DFT results

calcium scandate (Fd3̄m)
functional: MS0
mean atomic volume: 13.6 Å³ per atom
experimental value: CaSc2O4 (Pnma): volume = 12.20 Å³/atom (diffraction)

CaMg₃O₄ (Cmmm)
functional: GGA-PBEsol
one-third of the trace of the high-frequency dielectric tensor: 3.467
static refractive index n(0) averaged over directions: 1.862

CsSbN (C2/m)
functional: HSE
remark: doubtful: it relaxed to a cell whose proportions differ from the given one's by over 8%
mean atomic volume: 40.9 Å³ per atom

W5NbRh2 (P-4m2)
functional: HSE
DOS within ~0.2 eV of EF: 0.816 states/eV per atom

Hf₂ZrGa₃ (Cmmm)
functional: GGA-PBEsol
Debye temperature from elastic wave velocities: 305.9 K

15R-zinc sulfide, uniaxial strain ε = +2.4% along [112̄0]
functional: r²SCAN
lowest optical phonon frequency at Γ (imaginary shown as negative): 48.81 1/cm
one-third of the trace of the high-frequency dielectric tensor: 5.395
static refractive index n(0) averaged over directions: 2.323
experimental value: unstrained ZnS (phase not stated): electronic permittivity = 5.17, refractive index = 2.37 (mean index)

ordered MgSiP₀.₅Sb₀.₅As (C2)
functional: GGA-PBEsol
hole effective mass mh* harmonically averaged over directions: 0.231 m₀
Voigt–Reuss–Hill shear modulus: 25.17 GPa
E_VRH: 66.28 GPa
ω_max(Γ) of the simulation cell: 452.2 1/cm
enthalpy of mixing ΔH_mix from the C2 end members Mg₂Si₂PAs₃ and Mg₂Si₂PSb₃: 6.037 meV/atom
Voigt-Reuss-Hill Poisson ratio ν_VRH: 0.317

Ca₄AsSe₂Cl (I4/mmm)
functional: r²SCAN
mean atomic volume: 26.1 Å³ per atom

TaWCo₄ (Cmmm)
functional: GGA-PBEsol
DOS within ~0.2 eV of EF: 1.586 states/eV per atom
spin polarisation near the Fermi level: -63.92 %
max. atomic spin moment ms: 0.741 μ_B

NiAs-type barium oxide (P6₃/mmc), uniaxial strain ε = -2.4% along [11̄00]
functional: HSE
remark: without LO-TO splitting
highest optical phonon frequency at Γ: 441 1/cm
experimental value: unstrained BaO (Fm-3m): highest zone-centre phonon = 146 cm⁻¹ (infrared TO mode)

half-Heusler NbIrSn
functional: SCAN
remark: doubtful: it includes the strain energy of another functional's geometry
formation energy from the elements: -0.77 eV atom⁻¹

Ag₅H₄F (R3̄m)
functional: GGA-PBEsol
elastic modulus C11: 118.0 GPa
elastic modulus C12: 104.2 GPa
elastic modulus C13: 90.45 GPa
elastic modulus C33: 168.0 GPa
elastic modulus C44: 12.94 GPa

MoAgGa₂ (P4/mmm)
functional: PBEsol+DMFT
theoretical band gap Eg: 0.00 eV

Nb₃N (P6̄m2)
functional: PBEsol+DMFT
largest local d moment surviving at long times in the paramagnet: 0.102 μ_B
max. d-shell μ_inst: 1.754 μ_B
quasiparticle mass renormalization: 1.115

MgZn2SeTe2 (P3m1)
functional: GGA-PBEsol
elastic modulus C13: 29.98 GPa
elastic modulus C33: 90.24 GPa
elastic modulus C44: 13.79 GPa
Voigt-Reuss-Hill Poisson ratio ν_VRH: 0.329
polycrystalline P-wave velocity: 3.819 km/s
vt (polycrystal): 1.930 km/s

TiMo₅AlAg (Pmm2)
functional: r²SCAN
remark: doubtful
intrinsic resistivity at 300 K: 108.7 μΩ·cm